Computed values

Ag2SnTe2S (space group Cc); DFT-HSE06; calculated direct gap E_g^dir: 0.59 eV; calculated E_g (with SOC): 0.50 eV
Cr2TiO5 (space group Cmcm); DFT-HSE06; calculated direct gap E_g^dir: 3.44 eV; density: 4.41 g cm⁻³; ΔE vs. competing phases: 34 meV per atom
CaZrGeO5 (space group P-1); HSEsol; calculated direct gap E_g^dir: 5.70 eV; density: 4.53 g cm⁻³; ΔE vs. competing phases: 18 meV per atom
BaAg2SiTe4 (space group I222); DFT-HSE06; calculated direct gap E_g^dir: 0.18 eV; calculated E_g (with SOC): 0.27 eV
AgCd2GaS4 (space group P2); DFT-r2SCAN; calculated direct gap E_g^dir: 1.00 eV; vs observed: AgCd2GaS4 (Pmn21): band gap 2.15 eV (300 K)
Cu2ZnSiTe3S (space group Cm); DFT-HSE06; calculated direct gap E_g^dir: 1.26 eV; calculated E_g (with SOC): 1.01 eV
CaLaCrMoO6 (space group Pc); DFT-HSE06; calculated direct gap E_g^dir: 1.62 eV; density: 5.94 g cm⁻³; ΔE vs. competing phases: 34 meV per atom
Ag3AuTe2 (space group I4132); DFT-HSE06; calculated direct gap E_g^dir: 0.59 eV; calculated E_g (with SOC): 0.44 eV; vs observed: band gap 0.58 eV (cubic petzite, powder, 300 K, UV-Vis-NIR diffuse reflectance)
strontianite (SrCO3) (space group Pnma); DFT-HSE06; calculated direct gap E_g^dir: 6.47 eV
orthorhombic Y2TiO5; HSEsol; calculated direct gap E_g^dir: 5.40 eV; calculated E_g (with SOC): 5.27 eV; density: 4.88 g cm⁻³; ΔE vs. competing phases: -20 meV per atom
AgZn2GaSe4 (space group I-42m); DFT-HSE06; calculated direct gap E_g^dir: 1.89 eV
PbGeO4 (space group I41/a); DFT-HSE06; calculated direct gap E_g^dir: 1.24 eV